Computed values

Formula; Symmetry; System; Theory; Result; observed
HfZrSiGeO8; I-4m2; -; PBEsol; "mean electronic dielectric constant ε∞ 4.257; n∞ (orientational average) 2.063; birefringence Δn (ne − no) 0.084"; -
Hf2TaC2; R-3m; -; PET-OMAD-S (machine-learned potential); "VRH shear modulus G 122.5 GPa; Hill Young's modulus EH 303.0 GPa; elastic constant C11 368.4 GPa; elastic constant C12 92.22 GPa; elastic constant C13 110.5 GPa; elastic constant C33 362.9 GPa"; -
delta′-niobium(III) nitride; P6_3/mmc; at 5 GPa; PET-OMAD-S (machine-learned potential); B0 316 GPa; NbN (hexagonal epsilon-NbN, P63/mmc) at ambient pressure: bulk modulus 373.3 GPa (ceramic, 300 K, ultrasonic interferometry)
Ga3CuY2; Cm; -; HSE06; calculated band gap 0.0 eV; -